With HSE06 hybrid DFT, we obtain for BaSrCa2P2O (I4mm) (ε = +1% along [001], all other strain components zero) a calculated band gap of 1.51 eV.
With PET-OMat-S (machine-learned potential), we obtain for Co2HfV (P4/mmm) a highest zone-centre vibration of the computed cell of 223.4 cm⁻¹ and an energy of mixing from CoV and CoHf in the Pm-3m structure of 73.91 meV/atom.
With BLYP, we obtain for KTlPbI4 (Cm) a mean electron effective mass of 0.58 m_e.
Calculations on Ag2O3 (Fdd2) with DFT (PBEsol) yield a calculated band gap of 0.44 eV.
Calculations on ordered Mg0.5Zn1.5Ag (P6/mmm) (at the lattice parameters of MgPd2Zn3) with OFR2 yield a density of states within about 0.2 eV of the Fermi level of 0.272 states/eV per atom.
With HSE06 hybrid DFT, we obtain for SrPb3Se4 (Cmmm) a calculated band gap of 1.15 eV.
Calculations on Mn2CoAl (F-43m) ((110) in-plane biaxial strain of -3%) with r2SCAN meta-GGA (remark: doubtful: the run may have ended in a false, metastable or unconverged electronic or spin state) yield a net magnetic moment of 2.00 μB/atom. As measured, Mn2CoAl (F-43m) has a net moment of 0.482 μB/atom (on a polycrystal).
Calculations on Rb2TlI3 (Immm) ((001) in-plane biaxial strain of -0.75%) with HSE06 hybrid DFT yield a lattice constant a of 5.146 Å, a lattice constant b of 7.272 Å, a lattice constant c of 15.66 Å, a density of 4.283 g/cm³, a mean distance to the nearest neighbour of 3.615 Å and a shortest distance from Tl to its first shell of neighbours of 3.594 Å.
With N12, we obtain for Mg4CuAl (I422) a volume of 19.1 Å³/atom.
With r²SCAN+rVV10, we obtain for ZrPtSe3Te (P3m1) (remark: without LO-TO splitting) a highest zone-center phonon frequency of 254 cm-1.
Calculations on BaCdGa (P63/mmc) (at the lattice parameters of BaCdSn) with r2SCAN meta-GGA yield a mean distance to the nearest neighbour of 3.157 Å and a mean distance from the Ga site to its 3 nearest neighbours of 2.858 Å.
Calculations on Ga7P3As3Sb (R3m) (+1.2% uniaxial strain along [0001]) with DFT (PBEsol) yield a volume of 22.5 Å³/atom.
Calculations on TiNbNi2Zn2 (P-3m1) (at 20 gigapascals) with PET-OMAD-S (machine-learned potential) yield a lowest optical phonon at the zone centre (negative if imaginary) of 98.05 cm⁻¹.
Calculations on TlLiCd3O4 (Cm) with r²SCAN+D4 (remark: doubtful: it includes the strain energy of another functional's geometry) yield a formation energy of -1.23 eV/atom.
Calculations on TiPtAg (P4/nmm) with DFT (PBEsol) yield a volume of 15.9 Å³/atom.
With GFN1-xTB (tight binding), we obtain for B3AlP2As2 (R3m) a volume of 14.6 Å³/atom.
With r²SCAN+D3(BJ), we obtain for In3Ga2P2Sb3 (C2) ((010) in-plane biaxial strain of -1.6%) a calculated smallest direct gap of 0.661 eV.
Calculations on wolframite-type scandium tantalate (uniaxially strained by -2% along [010]) with HSE06 hybrid DFT yield a calculated smallest direct gap of 5.801 eV, an energy relative to the unstrained cell of 2.715 meV/atom and a uniaxial stress, positive in tension of -3.741 GPa.
With r2SCAN meta-GGA, we obtain for FeTaSe3 (P21/m) (remark: not the ground state; doubtful: it includes the strain energy of another functional's geometry) a formation energy of -0.68 eV/atom.
With MACE-MPA-0 (machine-learned potential), we obtain for CaCo2GeP (I4mm) a bulk modulus of 104 GPa.
Calculations on HfNb3Sn2 (Amm2) with r2SCAN meta-GGA yield a volume of 19.7 Å³/atom.
With HSE06 hybrid DFT, we obtain for CaHgBr2 (R-3m) a calculated band gap of 3.94 eV.
Calculations on ordered CdSe0.5Te0.5 (R3m) (uniaxially strained by +2% along [0001]) with bond-order (force field) yield a volume of 30.9 Å³/atom.
Calculations on La6N2O2Se3S (Cm) with HSE06 hybrid DFT yield a calculated band gap of 2.85 eV.
With r2SCAN meta-GGA, we obtain for GaAl2BAs4 (P3m1) a formation energy of -0.28 eV/atom.
With PET-OMat-S (machine-learned potential), we obtain for BaSr2ZrAl2O9 (P-3m1) ((0001) biaxial strain, ε_∥ = +1%, ε_⊥ = 0) an energy relative to the unstrained cell of 2.580 meV/atom and a mean in-plane stress, positive in tension of 3.197 GPa.
With r²SCAN-L, we obtain for Ba2IrAgN (P4/mmm) a density of states within about 0.4 eV of the Fermi level of 0.400 states/eV per atom.
With MACE-MPA-0+D3(BJ) (machine-learned potential), we obtain for Sb2O2S (P21/m) a bulk modulus of 33 GPa.
Calculations on NiCo2Al3 (P4/mmm) with WC yield a formation energy of -0.62 eV/atom.
With PET-MAD-S 1.6 (machine-learned potential), we obtain for La2Ag3AuSi4 (C222) (at 3 gigapascals) a lowest optical phonon at the zone centre (negative if imaginary) of 72.77 cm⁻¹.
Calculations on PbClI (P3m1) with r²SCAN+rVV10 yield a lowest optical phonon at the zone centre (negative if imaginary) of 60.84 cm⁻¹.
With r²SCAN+SOC, we obtain for CsRbNa2SeTe (P4mm) a volume of 35.7 Å³/atom.